DFT results

CsMnF4 [P4/n]
functional: r2SCAN+U
remark: without LO-TO splitting
highest zone-center phonon: 605 cm-1

orthorhombic lanthanum titanium trioxide [Pnma]
functional: r2SCAN+U
remark: without LO-TO splitting
highest zone-center phonon: 655 cm-1
expt.: highest zone-centre phonon = 655 cm⁻¹ (300 K, polarized micro-Raman)

GdMoO4F [P21/c]
functional: r²SCAN
remark: without LO-TO splitting
highest zone-center phonon: 987 cm-1

La2MoSiO8 [P21/c]
functional: r²SCAN
remark: without LO-TO splitting
highest zone-center phonon: 956 cm-1

La(SO4)Cl [P21/c]
functional: r²SCAN
remark: without LO-TO splitting
highest zone-center phonon: 1203 cm-1

CsEr2Cu3S5 [Cmcm]
functional: r²SCAN
remark: has imaginary modes; without LO-TO splitting
highest zone-center phonon: 342 cm-1

SrMoF6 [P312]
functional: r2SCAN+U
remark: without LO-TO splitting
highest zone-center phonon: 612 cm-1

copper bismuthate (Bi2CuO4) [I4cm]
functional: r²SCAN
remark: without LO-TO splitting
highest zone-center phonon: 640 cm-1
expt.: Bi2CuO4 (P4/ncc): highest zone-centre phonon = 589 cm⁻¹ (film, 700 nm, 295 K, Raman)

AgGaTeSe [Cc]
functional: r2SCAN+rVV10
remark: without LO-TO splitting
highest zone-center phonon: 235 cm-1

CaMg5S6 [C2/m]
functional: r²SCAN
remark: without LO-TO splitting
highest zone-center phonon: 350 cm-1

Ba2InMoO6 [I4/mmm]
functional: r2SCAN+U
remark: without LO-TO splitting
highest zone-center phonon: 799 cm-1

AuScO3 [Cmmm]
functional: r²SCAN
remark: without LO-TO splitting
highest zone-center phonon: 777 cm-1

CaHgO2 [R-3m]
functional: r²SCAN
remark: without LO-TO splitting
highest zone-center phonon: 667 cm-1

Bi2ZnF12 [P-1]
functional: r2SCAN+rVV10
remark: without LO-TO splitting
highest zone-center phonon: 599 cm-1

LaBi3Ti3O12 [Pc]
functional: r²SCAN
remark: without LO-TO splitting
highest zone-center phonon: 850 cm-1

1T-PtSe2 [P-3m1]
functional: r2SCAN+rVV10
remark: without LO-TO splitting
highest zone-center phonon: 227 cm-1

Ge2O3 [R-3]
functional: r2SCAN+rVV10
remark: without LO-TO splitting
highest zone-center phonon: 719 cm-1

Ca3Ga5 [Cmcm]
functional: r²SCAN
remark: without LO-TO splitting
highest zone-center phonon: 214 cm-1

holmium(III) oxide (Ho2O3) [C2/m]
functional: r²SCAN
remark: without LO-TO splitting
highest zone-center phonon: 630 cm-1
expt.: Ho2O3 (Ia-3): highest zone-centre phonon = 590 cm⁻¹ (powder, Raman)

TlCu(SeO4)(OH) [P21/m]
functional: r²SCAN
remark: without LO-TO splitting
highest zone-center phonon: 3659 cm-1

TiSn(BO3)2 [R-3]
functional: r²SCAN
remark: has imaginary modes; without LO-TO splitting
highest zone-center phonon: 1223 cm-1

A15 Mo3Ga
functional: r²SCAN
remark: without LO-TO splitting
highest zone-center phonon: 270 cm-1

ScTi2N2 [Immm]
functional: r²SCAN
remark: without LO-TO splitting
highest zone-center phonon: 565 cm-1

AgZnMn4Se8 [F-43m]
functional: r²SCAN
remark: without LO-TO splitting
highest zone-center phonon: 258 cm-1

Cu4TiTe4 [I-42m]
functional: r²SCAN
remark: without LO-TO splitting
highest zone-center phonon: 281 cm-1

MgCdS2 [P-4m2]
functional: r²SCAN
remark: without LO-TO splitting
highest zone-center phonon: 371 cm-1

D022 VPd3 [I4/mmm]
functional: r²SCAN
remark: without LO-TO splitting
highest zone-center phonon: 214 cm-1

CsHoZnSe3 [Cmcm]
functional: r2SCAN+rVV10
remark: without LO-TO splitting
highest zone-center phonon: 236 cm-1

Y2GeWO8 [I-4]
functional: r²SCAN
remark: without LO-TO splitting
highest zone-center phonon: 911 cm-1

Heusler ScPd2Sn [Fm-3m]
functional: r²SCAN
remark: without LO-TO splitting
highest zone-center phonon: 207 cm-1

α-zirconium oxyphosphate
functional: r²SCAN
remark: without LO-TO splitting
highest zone-center phonon: 1142 cm-1

MgSO3·6H2O [R3]
functional: r2SCAN+rVV10
remark: without LO-TO splitting
highest zone-center phonon: 3489 cm-1